At the HSE06 with independent particles, at long wavelengths level, Pb₂TeS in R3̄m, No. 166 (wavelength: 248) shows a static refractive index (HSE06, independent-particle approximation) of 3.92 and a long-wavelength birefringence in the independent-particle approximation with HSE06 bands of 0.020. According to HSE06 with independent particles, at long wavelengths, barium zinc tungstate in Fm3̄m, No. 225 (wavelength: 589) has a static refractive index (HSE06, independent-particle approximation) of 2.09 and a long-wavelength birefringence in the independent-particle approximation with HSE06 bands of 0.000. At the HSE06 with independent particles, at long wavelengths level, RhBO₃ in R3̄c, No. 167 (wavelength: 589) shows a static refractive index (HSE06, independent-particle approximation) of 2.214 and a long-wavelength birefringence in the independent-particle approximation with HSE06 bands of 0.082. At the HSE06 with independent particles, at long wavelengths level, ZnAl₄As₄Se in R3m, No. 160 (wavelength: 589) shows a static refractive index (HSE06, independent-particle approximation) of 2.71 and a long-wavelength birefringence in the independent-particle approximation with HSE06 bands of 0.012. At the HSE06 with independent particles, at long wavelengths level, orthorhombic lanthanum scandate (wavelength: 589) shows a static refractive index (HSE06, independent-particle approximation) of 2.01 and a long-wavelength birefringence in the independent-particle approximation with HSE06 bands of 0.031. When LaScO3 (Pnma) is measured, the refractive index is 2.15 (film, ellipsometry at 400 nm). According to HSE06 with independent particles, at long wavelengths, Cd₄BeTe₅ in I4̄, No. 82 (wavelength: 867) has a static refractive index (HSE06, independent-particle approximation) of 2.61 and a long-wavelength birefringence in the independent-particle approximation with HSE06 bands of 0.013. At the HSE06 with independent particles, at long wavelengths level, Tl8S3Cl2 in C2/m (wavelength: 1550) shows a static refractive index (HSE06, independent-particle approximation) of 2.817 and a long-wavelength birefringence in the independent-particle approximation with HSE06 bands of 0.087. According to HSE06 with independent particles, at long wavelengths, AgZrF6 in I4/m (wavelength: 193) has a static refractive index (HSE06, independent-particle approximation) of 1.46 and a long-wavelength birefringence in the independent-particle approximation with HSE06 bands of 0.062.